Y$_{2}$EuO$_{4}$I in P4/mmm, no. 123
functional: GGA-PBEsol
elastic stiffness constant C$_{44}$: 4.98 GPa
max. atomic spin moment m$_{s}$: 6.069 μ_B
polycrystalline Poisson's ratio ν (Hill average): 0.330

Hg$_{4}$CdSeTe$_{4}$ in R3m, no. 160, under biaxial strain of +4.5% in the (11$\bar{2}$0) plane, other dimensions fixed
functional: GGA-PBEsol
remark: without LO-TO splitting
maximum zone-center phonon frequency (no LO-TO splitting): 151 cm-1

Ga$_{2}$ZnCu$_{2}$Mg in P$\bar{3}$m1, no. 164
functional: GGA-PBEsol
lowest zone-centre optic mode frequency (negative when imaginary): 64.20 cm-1

InY$_{3}$N in Pm$\bar{3}$m, no. 221, biaxially strained by +2.25% in the (001) plane
functional: r²SCAN
density of states within about 0.2 eV of the Fermi energy: 0.420 states/eV per atom
direction-averaged Drude plasma frequency: 3.062 eV
ω$_{p}$ (basal plane): 3.102 eV
Drude plasma frequency for light polarized along c: 2.980 eV
ρ × λ (directional average): 23.41 10⁻¹⁶ Ω m²
basal-plane ρλ: 22.80 10⁻¹⁶ Ω m²

NbTa$_{2}$AsN$_{2}$ in Amm2, no. 38
functional: r²SCAN
atomic volume: 12.9 Å3/atom

YLaCN$_{2}$O$_{2}$ in P3m1, no. 156, at a pressure of 15 GPa
functional: GW (G0W0 from PBE)
calculated lowest direct band-gap energy E$_{dir}$: 5.256 eV

SnAu$_{4}$Lu in P6/mmm, no. 191
functional: WC
calculated band gap: 0.00 eV

VTi$_{7}$C$_{4}$ in R3m, no. 160
functional: GGA-PBEsol
density of states within about 0.4 eV of the Fermi energy: 0.620 states/eV per atom
Voigt–Reuss–Hill shear modulus: 70.79 GPa
Young's modulus (Voigt–Reuss–Hill average): 183.0 GPa
elastic stiffness constant C$_{11}$: 284.6 GPa
elastic stiffness constant C$_{12}$: 98.63 GPa
elastic stiffness constant C$_{13}$: 66.27 GPa

cinnabar-type cadmium telluride in P3$_{1}$21, no. 152
functional: HISS
calculated lowest direct band-gap energy E$_{dir}$: 1.368 eV
experimental value: CdTe (zincblende, F-43m): band gap 1.43 eV (298 K)

Al$_{4}$PAs$_{3}$ in P$\bar{4}$m2, no. 115
functional: r²SCAN
atomic volume: 22.2 Å3/atom

ZrWAg in P4/nmm
functional: MS2
remark: doubtful: it relaxed to a cell whose proportions differ from the given one's by over 8%
formation energy: -0.01 eV/atom

NiAs-type aluminum arsenide in P6$_{3}$/mmc, no. 194, under uniaxial strain of +1% in the [0001] direction
functional: BEEF-vdW
lowest zone-centre optic mode frequency (negative when imaginary): 149.9 cm-1

ScY$_{2}$Zn in P4/mmm, no. 123
functional: HSE
lowest zone-centre optic mode frequency (negative when imaginary): 101.4 cm-1

AlZnPS in R3m, no. 160, biaxially strained by +1% in the (10$\bar{1}$0) plane
functional: r²SCAN
calculated lowest direct band-gap energy E$_{dir}$: 2.503 eV

Co$_{4}$Cr in I4/m, no. 87
functional: MEAM (force field)
atomic volume: 11.1 Å3/atom

AgYSeS in P3m1, no. 156
functional: r2SCANh
calculated band gap: 2.74 eV

GaCsRbF$_{5}$ in Pmmm, no. 47
functional: LDA
formation energy: -2.98 eV/atom

idealized high-cristobalite gallium phosphate
functional: HSE
calculated lowest direct band-gap energy E$_{dir}$: 6.488 eV
experimental value: GaPO4 (P3121): band gap 7.1 eV

Rh$_{3}$Cr in Pm$\bar{3}$m, no. 221
functional: GGA-PBEsol
lowest zone-centre optic mode frequency (negative when imaginary): 169.7 cm-1

Na$_{2}$HOCl in P2$_{1}$/m, no. 11
functional: mTASK
remark: doubtful
harmonic average of the effective mass of holes over crystal directions: 3.430 m_0

MgSc2Ir in Fm-3m
functional: r²SCAN
density of states within about 0.2 eV of the Fermi energy: 0.786 states/eV per atom
mean magnitude of the group velocity on the Fermi surface: 2.899 10⁵ m/s
direction-averaged Drude plasma frequency: 3.429 eV
ρ × λ (directional average): 13.32 10⁻¹⁶ Ω m²

Bi$_{3}$Sr$_{6}$I$_{2}$Br in C2/m, no. 12
functional: PET-OMat-S (machine-learned potential)
compression modulus: 19 GPa

Ga$_{4}$NP$_{3}$ in P$\bar{4}$m2, no. 115
functional: HSE
calculated lowest direct band-gap energy E$_{dir}$: 1.372 eV

FeSbO$_{4}$ (iron antimonate) in Cmmm, no. 65
functional: HISS
calculated band gap: 3.53 eV

NiRhAl$_{4}$ in I4/mmm, no. 139, constrained to the Mg$_{4}$RhNi lattice
functional: GGA-PBEsol
ρ × λ parallel to the c axis: 25.77 10⁻¹⁶ Ω m²

BeTe in P42/mnm
functional: GGA-PBEsol
atomic volume: 23.2 Å3/atom

GeSi$_{3}$ in I$\bar{4}$2d, no. 122, under uniaxial strain of -3% in the [100] direction
functional: MACE-MPA-0 (machine-learned potential)
remark: without LO-TO splitting
maximum zone-center phonon frequency (no LO-TO splitting): 411 cm-1
experimental value: Si0.75Ge0.25 (diamond-type random alloy, Fd-3m): highest zone-centre phonon 502 cm⁻¹ (film, 300 K, Raman scattering)

hexagonal boron nitride, under uniaxial strain of -1.5% in the [1$\bar{1}$00] direction
functional: GFN1-xTB (tight binding)
calculated band gap: 4.07 eV
experimental value: unstrained BN (hexagonal, P63/mmc): band gap 6.4 eV (approximate)

Cd$_{5}$Pt in P$\bar{6}$m2, no. 187
functional: GGA-PBEsol
bulk resistivity at room temperature: 15.0 μΩ cm

W$_{2}$N (ditungsten nitride) in P6$_{3}$/mmc, no. 194, biaxially strained by +1.5% in the (10$\bar{1}$0) plane
functional: r²SCAN
c lattice constant: 10.48 Å
density: 17.16 g/cm3
avg. NN distance r$_{NN}$: 2.181 Å
shortest center-to-vertex distance in the N coordination polyhedron: 2.181 Å
distance from nitrogen to the furthest atom in its first coordination sphere: 2.197 Å
lattice strain Δd/d$_{0}$ of the (10$\bar{1}$0) planes: -1.373 %
experimental value: unstrained W2N (cubic, Fm-3m): density 17.7 g/cm³

AuK$_{5}$I$_{4}$ in C2/m, no. 12
functional: vdW-DF3-opt1
calculated band gap: 3.44 eV

hexagonal diamond silicon, under uniaxial strain of -1% in the [0001] direction
functional: WC
lowest zone-centre optic mode frequency (negative when imaginary): 88.06 cm-1